Simulation summary

formula & space group & system & method & result & lab value \\
\hline
Cu$_5$GaO$_4$ & P-1, #2 & - & r²SCAN & density 6.81 g/cm³; energy above competing phases 39 meV/atom; cohesive energy 4.24 eV/atom; states at Fermi level 0.10 per eV per atom & - \\
CsFeO2 & Fd-3m & - & HSE06 & largest atomic moment 3.69 μB; magnetisation 0.00 T; lead of parallel spins over the best other order -377.3 meV per magnetic atom & CsFeO2 (Pbca): ordered moment 3.9 μB (for Fe, neutron powder diffraction) \\
YTi$_4$N$_5$ & P1, #1 & - & r²SCAN & volume 11.0 Å³/atom & - \\
MnRu$_2$Ga$_2$Ge & P4mm, #99 & - & r²SCAN & bulk modulus 152 GPa & - \\
LaMnSnO$_5$ & P31m, #157 & - & r²SCAN+U & largest atomic moment 3.35 μB; magnetisation 0.00 T; lead of parallel spins over the best other order -2.5 meV per magnetic atom & - \\
K$_4$BN$_2$Cl & Cmmm, #65 & - & r²SCAN & formation energy -0.91 eV/atom & - \\
K$_7$Mg$_3$Os$_2$Ta$_2$O$_{12}$F$_9$ & P4/nmm, #129 & - & r²SCAN+rVV10 & largest atomic moment 1.14 μB; magnetisation 0.00 T; lead of parallel spins over the best other order -172.5 meV per magnetic atom & - \\
YGe$_3$N$_5$ & Pna2$_1$, #33 & - & r²SCAN & density 5.48 g/cm³; energy above competing phases 233 meV/atom; cohesive energy 4.74 eV/atom & - \\
CsPt$_2$In & C2/c, #15 & (111) facet & r²SCAN & work function 2.56 eV & - \\
ZrCO$_4$ & P-1, #2 & - & r²SCAN+rVV10 & density 3.72 g/cm³; energy above competing phases 50 meV/atom; cohesive energy 6.72 eV/atom & - \\
Fe$_2$WO$_6$ & Cc, #9 & - & r²SCAN+U & density 6.08 g/cm³; energy above competing phases 52 meV/atom & - \\
RbFeMoO5 & P21 & - & HSE06 & calculated band gap 4.21 eV & - \\
Sr$_3$BiMn$_2$Ti$_2$O$_{12}$ & Cc, #9 & (001) facet & r²SCAN & surface energy 1.02 J/m2 & - \\
Sc$_4$As$_3$ & Pnma, #62 & (101) facet & r²SCAN+rVV10 & surface energy 1.34 J/m2 & - \\
Sr2BC5 & C2 & - & r²SCAN+rVV10 & volume 16.3 Å³/atom & - \\
Pd3Au5 & P-6m2 & - & r²SCAN & formation energy -0.06 eV/atom & - \\